Computed values

Na2H8AsPO10 [Pm] (at 9 GPa) was studied in GGA-PBEsol, where its volume equals 8.4 Å³/atom.
Within GGA-PBE, O7ScSi2Y [C2] is found to have a volume of 12.5 Å³/atom.
Within GGA-PBE, copper mercury tin oxide (Cu2HgSnO4) [I-42m] is found to have a volume of 14.7 Å³/atom.
C6GeSi5 [P3m1] was studied in GGA-PBEsol, where its volume equals 10.6 Å³/atom.
Ga4SSe3 [P3m1] was studied in PBE+D3(BJ), where its volume equals 24.0 Å³/atom.
barium germanide (Ba2Ge) [Pnma] was studied in GGA-PBE, where its volume equals 39.9 Å³/atom. In experiments on it, the volume is 38.42 Å³/atom (diffraction).
marcasite-type FeSe2 [Pnnm] was studied in GGA-PBEsol, where its volume equals 15.9 Å³/atom. Experimentally, FeSe2 (Pnnm) has a volume of 16.58 Å³/atom (diffraction).
intermetallic CaPtGa [Pnma] (+2% strain applied along the [100] axis) was studied in r²SCAN, where its volume equals 19.9 Å³/atom. As measured, unstrained CaPtGa (Pnma) has a volume of 20.14 Å³/atom (diffraction).
Within SevenNet-0 (machine-learned potential), S5SeSn6 [P2/m] is found to have a volume of 25.5 Å³/atom.
Within GGA-PBEsol, cesium magnesium bromide (Cs3MgBr5) [I4/mcm] is found to have a volume of 38.8 Å³/atom.
Within PBE+D3(BJ), W2Mo2Se7Te [Pm] is found to have a volume of 20.4 Å³/atom.
tin zinc sulfide (Sn3Zn2S5) [I4/mmm] was studied in GGA-PBEsol, where its volume equals 21.1 Å³/atom.
Within RPBE, BC2Ga2 [I4/mmm] is found to have a volume of 11.6 Å³/atom.
Within GGA-PBEsol, palladium platinum selenide (PdPtSe2) [P-3m1] is found to have a volume of 18.1 Å³/atom.
cadmium zinc sulfide (CdZnS2) [P-4m2] was studied in r2SCAN+D3(BJ)-ATM, where its volume equals 22.1 Å³/atom.
Within GGA-PBE, cadmium scandium aluminum telluride (CdScAlTe4) [I-4] is found to have a volume of 35.4 Å³/atom.
delafossite cuprous aluminate [R-3m] was studied in LDA, where its volume equals 9.7 Å³/atom. In the lab, CuAlO2 (R-3m) shows a volume of 10.04 Å³/atom (diffraction).
Within GGA-PBEsol, alpha-tungsten monoboride [I4_1/amd] (under biaxial strain of -0.8% in the (001) plane) is found to have a volume of 10.2 Å³/atom. Experiment gives unstrained WB (I41/amd) a volume of 10.27 Å³/atom (diffraction).
Within SevenNet-0 (machine-learned potential), Cd3SSeTe [P3m1] is found to have a volume of 24.5 Å³/atom.
barium iron niobate [Amm2] was studied in SevenNet-0 (machine-learned potential), where its volume equals 14.1 Å³/atom.
intermetallic Fe2CuNi5 [Pmmm] (under biaxial strain of +1% in the (001) plane) was studied in EAM (force field), where its volume equals 11.3 Å³/atom.
Within PBE+D3(BJ), NbS3TeW [P3m1] (under biaxial strain of -3% in the (0001) plane) is found to have a volume of 18.4 Å³/atom.
Within PET-MAD-S 1.6 (machine-learned potential), BrMg4PTe2 [Pmm2] is found to have a volume of 30.8 Å³/atom.
silver gallium vanadium telluride (Ag2GaVTe4) [I-4] was studied in BLYP, where its volume equals 33.5 Å³/atom.
Within GGA-PBE, L12 LaPd3 (under biaxial strain of -3% in the (001) plane) is found to have a volume of 18.4 Å³/atom. In the lab, unstrained LaPd3 (Pm-3m) shows a volume of 18.89 Å³/atom (diffraction).
Within MACE-MPA-0 (machine-learned potential), B2InN5Sc2 [Immm] (at a pressure of 6 GPa) is found to have a volume of 9.7 Å³/atom.
Within GGA-PBEsol, hafnium tin sulfide (HfSnS4) [Imma] is found to have a volume of 22.8 Å³/atom.
Within MACE-MPA-0 (machine-learned potential), Gd2EuO3 [Imm2] (+1.5% uniaxial strain along [100]) is found to have a volume of 20.0 Å³/atom.
rubidium lanthanum titanium oxide (RbLaTiO4) [I4mm] was studied in BLYP, where its volume equals 17.7 Å³/atom.
Within GGA-PBE, ZrSi4C5 [R3m] is found to have a volume of 11.6 Å³/atom.
FeB-type lanthanum monosilicide [Pnma] was studied in GGA-PBEsol, where its volume equals 24.8 Å³/atom. Measurements on LaSi (Pnma) find a volume of 25.16 Å³/atom (diffraction).
Within PBE+D3(BJ), Pt3Se5Te [P3m1] (under biaxial strain of +3% in the (0001) plane) is found to have a volume of 20.8 Å³/atom.